Crystal  Symmetry  System  expt.  Functional  Remark  Result
In$_3$GaP$_3$As  R3m  -1% biaxial strain in the (0001) plane  -  PBEsol  -  elastic strain energy 2.225 meV per atom; average in-plane stress (tensile positive) -1.410 GPa
Ag$_2$Cu$_2$In$_3$Sn  Pmm2  -  -  PET-OMat-S (machine-learned potential)  -  isotropic shear modulus μ (Hill approximation) 9.65 GPa; VRH Young's modulus 27.37 GPa
half-Heusler MnPdSb  F-43m  -  -  PBEsol  without LO-TO splitting  maximum zone-center phonon frequency (no LO-TO splitting) 194 1/cm
Na2NiAlF7  Imma  -  -  PBEsol  -  computed E$_{gap}$ 1.44 eV
InGa$_3$N$_4$  P3m1  -  -  PET-MAD-S 1.6 (machine-learned potential)  -  average volume per atom 12.4 Å3/atom
Os  P6$_3$/mmc  -  -  PBEsol  -  electronic density of states near the Fermi level (within about 0.2 eV) 0.592 states/eV per atom; mean Fermi velocity ⟨v$_F$⟩ 7.995 10⁵ m/s
α-BeBr$_2$  -  -3% uniaxial strain along [001]  -  HSE06@PBE  -  computed E$_{gap}$ 6.53 eV
NaCuH2S2  C2  -  -  r2SCAN  without LO-TO splitting  maximum zone-center phonon frequency (no LO-TO splitting) 2563 1/cm
Mg2ZnO3  P-3m1  +2.4% biaxial strain in the (0001) plane  -  r²SCAN+D4  -  average volume per atom 9.7 Å3/atom
α-LiAlO$_2$  -  -  -  PBE  -  computed E$_{gap}$ 6.46 eV
GeSnO$_2$  P4mm  -  -  r²SCAN+rVV10  -  density 6.048 g/cc; average nearest-neighbour interatomic distance 2.110 Å; a-axis lattice constant 3.675 Å; c-axis length 4.539 Å; mean bond length between the Ge site and its 4 nearest neighbours 2.078 Å
TlInSeTe  Ima2  +2% biaxial strain in the (010) plane  -  PBEsol  -  longest Tl bond length in the first coordination shell 3.577 Å; out-of-plane strain ε$_⊥$ for the (010) orientation -1.672 %
BaSrZrTiO$_6$  Pmm2  -0.75% uniaxial strain along [001]  -  PBE  -  average volume per atom 13.9 Å3/atom
BaSrTi2O6  Pm  -  -  TPSS  -  average electron effective mass 0.65 m_0
BiInTa$_2$Se$_8$  P2  at 1 GPa  -  MACE-MPA-0+D3(BJ) (machine-learned potential)  -  average volume per atom 24.0 Å3/atom
ThCoGa$_4$  Cmcm  -4.5% uniaxial strain along [001]  unstrained ThCoGa4 (Cmcm): band gap 0 eV (metallic, no gap)  r2SCAN  -  computed E$_{gap}$ 0.00 eV
LuAlSn  Imma  -  -  revPBE  -  E$_f$ -0.28 eV per atom
Ni$_5$Mg$_4$Ga  P4/m  -  -  PET-OMat-S (machine-learned potential)  -  C$_{44}$ 74.96 GPa
TaVSi$_4$  P6$_2$22  -  -  PET-OMat-S (machine-learned potential)  -  lowest q = 0 optical phonon frequency ν$_{opt}$ (minus sign if imaginary) 84.32 1/cm
W$_4$Mo$_3$  Fmm2  -  -  PBEsol  -  a-axis lattice constant 3.145 Å; unit-cell edge length b 4.451 Å; c-axis length 31.14 Å; density 15.59 g/cc; average nearest-neighbour interatomic distance 2.720 Å; d$_{min}$(Mo–first shell) 2.713 Å
InGaP$_2$  Pmn2$_1$  +1% uniaxial strain along [100]  -  GFN1-xTB (tight binding)  -  elastic strain energy 0.678 meV per atom; uniaxial stress σ (positive in tension) 0.869 GPa
Ag$_4$CuNiSn$_2$  Pm  -3.6% biaxial strain in the (001) plane  -  r2SCAN  -  electronic density of states near the Fermi level (within about 0.2 eV) 0.358 states/eV per atom
P  Cmce  +2.4% biaxial strain in the (010) plane  unstrained P (Cmce): volume 19.03 Å³/atom (293 K, diffraction)  optB86b-vdW  -  average volume per atom 19.9 Å3/atom
HfZr$_2$TiO$_8$  P-42m  -  -  PBE  doubtful  hole effective mass (harmonic mean over directions) 2.321 m_0
wurtzite InN  P6$_3$mc  -  Vickers hardness 11.2 GPa, Debye temperature 660 K (calorimetric, fit over narrow temperature range, heat capacity Debye fit); InN (P63mc): C44 55 GPa (film, grazing-incidence inelastic x-ray scattering)  MACE-MPA-0 (machine-learned potential)  -  C$_{44}$ 49.40 GPa; ν$_H$ 0.300; H$_V$ (empirical estimate) 7.865 GPa; isotropic aggregate V$_P$ 5.247 km s⁻¹; transverse wave speed c$_T$ in a polycrystalline solid 2.806 km s⁻¹; θ$_D$^el 369.0 K
Ni3Zn3GaSb  Amm2  at 4 GPa  -  PBEsol  -  electronic density of states near the Fermi level (within about 0.2 eV) 0.394 states/eV per atom
CdIn$_2$GeO$_6$  P-6m2  at 5 GPa  -  r2SCAN  -  electronic density of states near the Fermi level (within about 0.2 eV) 0.073 states/eV per atom
ScHfCu$_2$  P4/mmm  +1% uniaxial strain along [100], other dimensions held  -  PBEsol  -  electronic density of states near the Fermi level (within about 0.2 eV) 1.128 states/eV per atom; elastic strain energy 0.590 meV per atom; uniaxial stress σ (positive in tension) 1.331 GPa
Ni3Ga  Pm-3m  -  -  LAK  -  average volume per atom 11.7 Å3/atom
SbNbSe4  P-6m2  -  -  rVV10  without LO-TO splitting  maximum zone-center phonon frequency (no LO-TO splitting) 247 1/cm
MoSSe  -  two-dimensional structure  -  CHGNet 0.3.0 (machine-learned potential)  -  average two-dimensional elastic modulus E$_{2D}$ 72.20 N/m
CaZrO$_2$I$_2$  P4mm  -  -  PBE+D3(BJ)  -  average volume per atom 22.0 Å3/atom